DFT results

W2Ru in P-3m1 by PBE -> volume 15.5 Å³/atom
Hf2Ti3N5 in R-3m, +0.8% uniaxial strain along [0001] by PBEsol -> volume 10.2 Å³/atom
manganese(IV) oxide in P42nm by PET-OMat-S (machine-learned potential) -> volume 9.8 Å³/atom; vs measured: MnO2 (P42/mnm): volume 9.30 Å³/atom (diffraction)
RbKMg2F6 in Fm-3m by PBE -> volume 13.7 Å³/atom
Ge5C3 in P3m1, at 8 GPa by PBEsol -> volume 14.2 Å³/atom
YHfCoNi in Pmc21, ε_[100] = +2.4%, uniaxial by PET-MAD-S 1.6 (machine-learned potential) -> volume 17.6 Å³/atom
Pt3CuAl4 in R3 by vdW-DF2 -> volume 15.8 Å³/atom
Ta2MoSi6 in C222 by PET-OMAD-S (machine-learned potential) -> volume 14.0 Å³/atom
HfTa3C2N2 in P3m1, -0.8% uniaxial strain along [0001] by PBE -> volume 11.7 Å³/atom
Cr2GeO5 in Cmc21 by PBE+U -> volume 12.6 Å³/atom
disilver sulfide in Cmcm, -1% (001) biaxial strain by r²SCAN -> volume 20.3 Å³/atom; vs measured: unstrained Ag2S (P21/c): volume 18.95 Å³/atom (diffraction)
Ba2ZrTiO6 in P4/mmm, +2% biaxial strain in the (110) plane by rigid-ion Morse (force field) -> volume 14.1 Å³/atom